First-principles data

At the DFT-PBEsol level, orthorhombic HfPtSi<sub>2</sub> (Pmn2<sub>1</sub>) shows an electronic DOS in a window of about ±0.4 eV centered on the Fermi energy of 0.336 states/eV per atom. At the DFT (r2SCAN) level, an Al substitutional on Cd (next to 4 Se) in orthorhombic ordered CdSe<sub>0.75</sub>Te<sub>0.25</sub> (Pmm2) (x_Al = 25%) (remark: doubtful) shows a net μ<sub>spin</sub> per cell of 0.303 μB and a maximum atom-resolved spin moment of 0.077 μB. At the PBE0@PBE level, a two-dimensional (2D) nanosheet of monoclinic BiSbSeTe<sub>2</sub> (C2/m) (1-layer slab) shows a theoretical VBM–CBM gap of 1.75 eV. At the DFT-PBEsol level, Al3GaP3As (Amm2) (remark: doubtful) shows an ε(0) of 11.4. At the DFT-PBE level, the (100) orthorhombic TaW surface (Cmmm) (9.6 Å thick) shows a workfunction of 3.99 eV. At the revPBE level, the (001) tetragonal Fe<sub>2</sub>As surface (P4/nmm) (5.8 Å thick) shows an electronic DOS in a window of about ±0.2 eV centered on the Fermi energy of 0.711 states/eV per atom, a spin polarization near the Fermi level of -17.80 % and a maximum atom-resolved spin moment of 2.386 μB. At the DFT-PBEsol level, the (110) δ-TiH<sub>2</sub> surface (Fm-3m) (10.9 Å thick) (remark: doubtful: it includes the strain energy of another functional's geometry) shows a surface energy γ of 1.88 J/m^2. At the DFT-PBEsol level, a Nb substitutional on Hf in a sheet of HfSeTe (x_Nb = 8.33%) shows a geometric thickness (center to center of the outermost atoms) of 3.391 Å, an average nearest-neighbor distance at the 6-coordinate dopant site of 2.711 Å and a relative variation of the area per atom of -1.639 %. At the HSE06@PBE level, a two-dimensional (2D) nanosheet of tetragonal BiOCl (1-layer slab) shows a theoretical direct gap E<sub>g</sub>,dir of 4.709 eV. In the lab, bulk BiOCl (P4/nmm) shows a smallest direct gap of 3.5 eV (298 K, optical absorption). According to PBE+D3, the (0001) surface of β-Sn3N4 (P63/m) (5.2 Å film) (remark: doubtful: it includes the strain energy of another functional's geometry) has a surface energy γ of 1.68 J/m^2. At the SevenNet-0 (machine-learned potential) level, CsKPO3F (Pnma) shows a mean atomic volume of 19.4 Å³/atom. According to DFT-PBE, a two-dimensional (2D) nanosheet of HfSe<sub>2</sub> has a lattice parameter a of 3.772 Å, a cell parameter along the b axis of 6.522 Å, a nearest-neighbor distance averaged over all atoms of 2.684 Å, a geometric thickness (center to center of the outermost atoms) of 3.146 Å and a Se–neighbour distance averaged over the 3 closest atoms of 2.685 Å. According to DFT (r2SCAN), Pb substituting for In in InSc3O6 (R3) (1 in 4) has a net μ<sub>spin</sub> per cell of 1 μB and a maximum atom-resolved spin moment of 0.242 μB. According to DFT (LDA), monoclinic WIrO<sub>4</sub> (P2<sub>1</sub>/c) has an electronic DOS in a window of about ±0.4 eV centered on the Fermi energy of 0.481 states/eV per atom. At the DFT (LDA) level, a two-dimensional (2D) nanosheet of orthorhombic Sb<sub>2</sub>Se<sub>3</sub> (Pnma) (2-layer) shows an IP of 5.02 eV. Measurements on Sb2Se3 (orthorhombic, Pbnm setting, Pnma) find an ionisation energy of 5.13 eV ((100) face, XPS valence band edge and secondary electron cut-off). At the DFT-PBE level, an O substitutional on N (site 6 of 8) in monoclinic ordered Ge<sub>1.5</sub>Si<sub>1.5</sub>N<sub>4</sub> (Pm) (on 1 of 16 sublattice sites) shows a substitution energy of -0.22 eV. According to PBE+D3(BJ), a two-dimensional (2D) nanosheet of tetragonal PtCdSb<sub>3</sub> (I4mm) (2-layer) has a nearest-neighbor distance averaged over all atoms of 2.823 Å, a geometric thickness (center to center of the outermost atoms) of 13.84 Å and an average interlayer distance d of 8.180 Å. At the DFT-PBE level, a neutral Ga-on-In antisite defect in trigonal InGa<sub>2</sub>Sb<sub>3</sub> (P3m1) (24-atom supercell, elemental reference states) shows a formation energy of -0.16 eV. According to DFT (LDA), the (110) cubic CoFe surface (Pm-3m) (11.9 Å thick) has a workfunction of 4.88 eV. According to hybrid DFT (HSE06), a two-dimensional (2D) nanosheet of FeNiI<sub>2</sub>Br<sub>2</sub> has a maximum atom-resolved spin moment of 3.578 μB. At the DFT-PBEsol level, a neutral In vacancy in rhombohedral AlInO<sub>3</sub> (R32) (40 atoms per supercell) shows an average outward movement of the atoms coordinating the defect site of 0.132 Å and a maximum displacement of a host atom from its unrelaxed position of 0.467 Å. At the r2SCAN+rVV10 level, a two-dimensional (2D) nanosheet of monoclinic BiSb<sub>3</sub>Te<sub>6</sub> (Pm) (1-layer slab) shows an E<sub>vac</sub> − E<sub>CBM</sub> of 4.15 eV. At the DFT-PBE level, a neutral Al-on-Sb antisite defect in tetragonal ordered AlP<sub>0.5</sub>Sb<sub>0.5</sub> (P-4m2) (32 atoms per supercell) (remark: doubtful: the moment doesn't fit the electron count, so bands are partly filled on this k-mesh) shows a net μ<sub>spin</sub> per cell of 1.554 μB and a maximum atom-resolved spin moment of 0.112 μB. At the r2SCAN+D3(BJ) level, a neutral S vacancy (4-fold site) in orthorhombic Mo<sub>2</sub>SBr<sub>2</sub> (Cmcm) (30-atom supercell, elemental reference states) shows a formation energy of 3.42 eV. According to DFT-PBEsol, the (100) orthorhombic FeTeS surface (Pmn2<sub>1</sub>) (3.6 Å thick) (remark: doubtful) has a surface energy γ of 0.87 J/m^2. According to PBE0, rock-salt LiCl (Fm-3m) has a theoretical largest gap near E<sub>F</sub> of 8.585 eV and a theoretical energy gap between occupied and unoccupied states of 8.585 eV. When LiCl (Fm-3m) is measured, the band gap is 9.4 eV (NaCl structure). According to MACE-MPA-0 (machine-learned potential), monoclinic HfSc<sub>3</sub>Ga<sub>2</sub>Al<sub>2</sub> (C2/m) (remark: doubtful: the cell and its end members may not have kept one structure) has a ΔE<sub>mix</sub> vs. Cmmm Sc<sub>2</sub>GaAl and Cmmm Hf<sub>2</sub>GaAl of 10.56 meV/atom. At the DFT (LDA) level, As substituting for Se (site 3 of 3) in W3MoSe6Te2 (Pmm2) (1 in 12) (remark: doubtful) shows a theoretical largest gap near E<sub>F</sub> of 0.518 eV. According to DFT-PBEsol, a neutral Au vacancy in hexagonal AuAg<sub>3</sub> (P-6m2) (36-atom supercell, Ag-rich conditions) has a formation energy of 0.89 eV. According to DFT-PBEsol, the (010) monoclinic CoV<sub>2</sub>Se<sub>4</sub> surface (C2/m) (6.7 Å thick) has a theoretical VBM–CBM gap of 0.00 eV. According to DFT-PBEsol, trigonal Hf<sub>2</sub>TiCN<sub>2</sub> (P3m1) has a lowest Γ-point phonon frequency excluding acoustic modes (imaginary reported as negative) of 105.5 cm^-1. At the DFT-PBEsol level, the (100) tetragonal HfSiO<sub>4</sub> surface (P-42<sub>1</sub>m) (4.5 Å thick) shows a surface energy γ of 0.45 J/m^2.